Within B3LYP, NaCaB₅O₆(OH)₆·5H₂O (No. 2) is found to have a lattice constant a of 6.736 Å, a b-axis length of 8.903 Å, a lattice constant c of 13.004 Å, an α of 105.08 deg, a unit cell parameter beta of 90.28 deg and a unit-cell parameter γ of 109.59 deg. Within r²SCAN+D4, CsOs₂O₆ (No. 227) is found to have a formation enthalpy of -1.38 eV atom⁻¹. rubidium chlorate (No. 160) was studied in PBE0, where its calculated lowest direct bandgap equals 7.97 eV. lead sesquioxide (No. 14) was studied in PBEsol, where its formation enthalpy equals -1.00 eV atom⁻¹. Measurements on it find a formation enthalpy of -491.7 kJ/mol (298 K). Within HSE06 with spin-orbit coupling, K₂AgIn₃Se₆ (No. 15) (r2SCAN+rVV10 optimized structure) is found to have a calculated lowest direct bandgap of 1.99 eV. Within MS2, C15 HfZn2 (Fd-3m) is found to have a magnetic moment per atom of 0.23 Bohr magnetons per atom. scheelite-type barium tungstate (No. 88) was studied in RPBE (remark: of the electrons alone, at long wavelengths), where its refractive index equals 1.79 and its linear birefringence equals 0.00636. As measured, it has a refractive index of 1.84. LaNiO₂ (No. 123) was studied in RPBE, where its stiffness matrix element C33 equals 225 GPa, its stiffness matrix element C44 equals 32.6 GPa and its stiffness matrix element C66 equals 74.4 GPa. alpha-Bi₂O₂(SeO₃) was studied in HSE06 (remark: of the electrons alone, at long wavelengths), where its refractive index equals 2.06 and its linear birefringence equals 0.131. cadmium indium sulfide (No. 227) was studied in PBE, where its calculated lowest direct bandgap equals 1.14 eV. When it is measured, the smallest direct gap is 2.62 eV (300 K, absorption). PtCu3 (Pm-3m) was studied in r2SCAN, where its formation enthalpy equals -0.16 eV atom⁻¹. When it is measured, the formation enthalpy is -43.2 kJ/mol. chalcopyrite copper gallium sulfide was studied in HSE06+D3, where its highest Γ-point phonon frequency including LO-TO splitting equals 415 1/cm.